DFT results

Crystal; Symmetry; Theory; V/N [Å3/atom]; experiment
hexagonal Fe3GaSb; P-6m2; DFT (r2SCAN); 15; -
monoclinic ScTa24As16S16; Pm; DFT (r2SCAN); 18; -
rhombohedral Li2ZnTi21Se42I; R3; r2SCAN+rVV10; 26; -
cubic TiNiZn2; Fm-3m; DFT (r2SCAN); 13; -
trigonal InTh2N3; P3m1; DFT (r2SCAN); 20; -
monoclinic TlGaO2(OH)2; Cm; r2SCAN+rVV10; 10; -
InAl3Sb4; I-42m; DFT (r2SCAN); 31; -
orthorhombic Ni3Sn2Sb; Cmcm; DFT (r2SCAN); 17; -
Li4MgN2; R-3m; DFT (r2SCAN); 11; -
monoclinic Cu2VI5; Cm; DFT (r2SCAN); 32; -
rhombohedral KErTe2; R-3m; r2SCAN+rVV10; 34; volume = 34.06 Å³/atom (diffraction)
CuHgBeInTe4; I-4; hybrid DFT (HSE06); 29; -
trigonal Zn8Ti12N9; P-3; DFT (r2SCAN); 12; -
BaZn3O4; P3121; r2SCAN+rVV10; 14; -
rhombohedral TlLaTe2; R-3m; DFT (r2SCAN); 38; -
rhombohedral Mg3SiTe; R-3m; r2SCAN+rVV10; 26; -
K2LaSb3O10; Pnn2; DFT (r2SCAN); 14; -
monoclinic UZr3C4; P2/c; DFT (r2SCAN); 14; -
tetragonal Rb2CuSbSe4; I-4; hybrid DFT (HSE06); 32; -
tetragonal CsSc19C14; I4/m; DFT (r2SCAN); 16; -
triclinic In6Ga17IrO36; P1; hybrid DFT (HSE06); 11; -
monoclinic MgUHf22O24N16; Pm; r2SCANh; 14; -
orthorhombic LiV3O4; Cmmm; DFT (r2SCAN); 9; -
rhombohedral Sb2S3; R-3m; HSE06+D3; 23; Sb2S3 (Pnma): volume = 24.25 Å³/atom (173 K, diffraction)